Computed values

PbWO5 in I4mm by DFT (PBEsol) => calculated band gap E_g 0.48 eV
La2NiSiSe6 in P4/mmm by DFT (PBEsol) => crystallographic density D_x 6.372 g/cm³, average nearest-neighbor distance 2.549 angstrom, a 4.766 angstrom, length of lattice vector c 9.621 angstrom, average Se-site bond length (2 nearest neighbors) 2.390 angstrom
BaAl2ZrO6 in R32 by HSE03 => calculated lowest direct bandgap 4.336 eV
BaSrTiSnO6 in Pmm2 by DFT (r2SCAN) => volume per atom 13.1 Å³/atom
InGaNAs in Cm by DFT (LDA) => volume per atom 19.6 Å³/atom
Mg2Cu in P6222 by PW91 (remark: doubtful: it includes the strain energy of another functional's geometry) => E_f -0.12 eV per atom [measured: Mg2Cu (Fddd): formation enthalpy -28.8 kJ/mol, or -0.0995 eV/atom (298 K)]
HfO2 in Pca21 by r²SCANh => calculated band gap E_g 5.75 eV [measured: HfO2 (phase not stated): band gap 6.0 eV (gate oxide)]
Mn3ZnN in Pm-3m by SCAN (remark: not the ground state; doubtful) => volume per atom 12.1 Å³/atom [measured: volume 11.88 Å³/atom (diffraction)]
fluorite-type CoSi2 by DFT (LDA) => B_0 204 GPa [measured: CoSi2 (Fm-3m): bulk modulus 158 GPa (298 K, 660 A film on Si(100), from fitted C11 and C12, Brillouin scattering)]
YInSe2Cl2, two-dimensional (2D) nanosheet by DFT (PBE) (remark: doubtful) => CBM depth below vacuum 4.12 eV
Ta2MoCN2 in P-6m2 by DFT (PBEsol) => E_f -0.79 eV per atom
InGa2AlS6 in R3 by MACE-MPA-0 (machine-learned potential) => arithmetic mean of the Voigt and Reuss shear moduli 22.40 GPa, VRH-averaged elastic modulus E 61.63 GPa, C11 131.5 GPa, C12 77.53 GPa, C13 47.41 GPa, C33 135.7 GPa